Task: estimate the r2SCAN+rVV10 result for KCrC4H4O10 (C2/m).
Answer: highest spin moment of any atom 2.559 Bohr magnetons

Q: What does DD-r2SCANH give for Ba3HfTiMnO9 (P3m1)?
A: The highest spin moment of any atom is 2.900 Bohr magnetons.

Q: What does r2SCAN+D4 give for a neutral As vacancy (site 4 of 7) in Al6BAs7 (R3m) (56-atom cell)?
A: The highest spin moment of any atom is 0.096 Bohr magnetons.

Task: estimate the HSE06 hybrid DFT result for CoNi3 (I4/mmm).
Answer: highest spin moment of any atom 2.218 Bohr magnetons
In the lab, CoNi3 (alloy, Fm-3m) shows an ordered moment of 1.9 μB (for Co, neutron diffuse scattering).

Q: What does DFT (PBEsol) give for TlCuMnSe2 (I-4m2) (remark: not the ground state; doubtful: the moment doesn't fit the electron count, so bands are partly filled on this k-mesh)?
A: The highest spin moment of any atom is 3.991 Bohr magnetons.

Task: estimate the DFT (PBEsol) result for La3MnGaSe7 (P6_3) (remark: not the ground state).
Answer: highest spin moment of any atom 4.253 Bohr magnetons

Q: What does HSE06 hybrid DFT give for a (100)-oriented surface of ZrTiSn (I4/mmm) (4.0 Å thick) (remark: doubtful)?
A: The highest spin moment of any atom is 1.198 Bohr magnetons.

Q: What does vdW-DF-C09 give for a (001)-oriented surface of MnCO3 (manganese carbonate) (P2/c) (11.6 Å thick) (remark: not the ground state)?
A: The highest spin moment of any atom is 4.642 Bohr magnetons.